Simulation summary

DFT (LDA) run on GaInSe3, free-standing 2D crystal (remark: doubtful) finished: conduction band minimum below the vacuum level = 6.09 eV
r²SCAN+D3(BJ) run on Cd4Se2STe in Pmm2, under uniaxial strain of +3% in the [100] direction finished: harmonic mean of the directional hole effective masses = 0.267 m0
vdW-DF-cx run on TiSnSr2O6 in P4/mmm (remark: doubtful: it includes the strain energy of another functional's geometry) finished: ΔHf = -3.01 eV atom⁻¹
DFT-PBEsol run on ScAlTe2H2 in Pmm2, at 8 GPa finished: longest H–X distance (X = first-shell neighbor) = 1.932 Å, ΔV/V = -11.98 %
HSE06@PBE run on Be2RbBO3F2 in R32, under uniaxial strain of -2% in the [0001] direction finished: calculated band gap = 8.03 eV; vs measured: unstrained Be2RbBO3F2 (R32): optical gap = 8.18 eV (UV absorption edge)
DFT-PBEsol run on Mg2SO in P4/mmm, +0.5% biaxial strain in the (001) plane finished: V/N = 13.9 Å^3/atom
MACE-MPA-0+D3(BJ) (machine-learned potential) run on LaLuAl2O6 in P-3m1 finished: V/N = 12.2 Å^3/atom
DFT-PBEsol run on RbLi4La in P6/mmm, -2% uniaxial strain along [0001] finished: electronic density of states near the Fermi level (within about 0.2 eV) = 0.880 states/eV per atom, strain energy Es = 0.734 meV per atom, uniaxial stress σ (positive in tension) = -0.246 GPa
DFT-r2SCAN run on Sr2HfSnO6 in I4/m finished: V/N = 13.5 Å^3/atom
DFT-PBE run on Sc5Cr2B2C5 in Cmmm finished: V/N = 12.2 Å^3/atom
DFT-PBEsol run on FeLi2O3 in C2/m finished: distance from lithium to the closest atom in its first coordination shell = 1.978 Å, longest Li–X distance (X = first-shell neighbor) = 2.140 Å
rev-vdW-DF2 run on Sc2SnTe4 in R-3m finished: harmonic mean of the directional hole effective masses = 0.494 m0
HSE06@PBE run on MgI2 in R-3m, -0.8% (0001) biaxial strain finished: calculated band gap = 4.13 eV
TPSS run on AlGa3P2As2 in R3m (remark: doubtful: it includes the strain energy of another functional's geometry) finished: ΔHf = -0.40 eV atom⁻¹
MACE-MPA-0+D3(BJ) (machine-learned potential) run on WS2, sheet, +1% uniaxial strain in its plane, at right angles to a shortest lattice vector (remark: without LO-TO splitting) finished: highest Γ-point phonon frequency = 426 cm^-1
GFN1-xTB (tight binding) run on Ga3InP4 in R3m, +2.4% (11-20) biaxial strain finished: V/N = 23.9 Å^3/atom